Calculated properties

DFT (LDA) run on NbNi2Si2 (I4/mmm) finished: volume per atom = 12.4 Å3/atom
PET-OMat-S+D3(BJ) (machine-learned potential) run on Na2ZnCl4 (Cmmm) finished: volume per atom = 23.2 Å3/atom
DFT (PBEsol) run on Mg4Co3PtSb4 (P-43m, No. 215) finished: volume per atom = 18.5 Å3/atom
DFT (PBEsol) run on Gd2Si2O7 (C2/m), +1.5% biaxial strain in the (100) plane finished: volume per atom = 13.6 Å3/atom; vs experiment: unstrained Gd2Si2O7 (P-1): volume 12.29 Å³/atom (diffraction)
rMS-RPBEl run on Ba2TaS2Se2 (I4/mmm) finished: volume per atom = 27.8 Å3/atom
WC run on NaAgLiSb (P63mc, No. 186) finished: volume per atom = 21.6 Å3/atom
MACE-MPA-0 (machine-learned potential) run on Sn2GeSe3 (P3m1, No. 156), (11-20) in-plane biaxial strain of +0.8% finished: volume per atom = 26.1 Å3/atom
hybrid DFT (HSE06) run on ordered Mg0.4Cd0.6Se (R-3m, No. 166) finished: volume per atom = 22.0 Å3/atom
SCAN+rVV10 run on Mo2SSe2Te (P3m1) finished: volume per atom = 20.7 Å3/atom
DFT (PBEsol) run on Cs2Y2S3Te (P3m1, No. 156), (0001) in-plane biaxial strain of -3% finished: volume per atom = 28.8 Å3/atom
DFT (r2SCAN) run on ZnInGaSe3Te (P1, No. 1) finished: volume per atom = 27.8 Å3/atom
DFT (PBEsol) run on GaIn2AlN4 (Cmmm, No. 65) finished: volume per atom = 11.1 Å3/atom